* B4 Be2 Ti5 (space group Immm): r2SCAN meta-GGA V/N 11.6 Å3/atom
* Cs2CO3 (space group P63/mmc): r2SCAN meta-GGA V/N 21.5 Å3/atom; vs lab value: Cs2CO3 (P21/c): volume 21.21 Å³/atom (diffraction)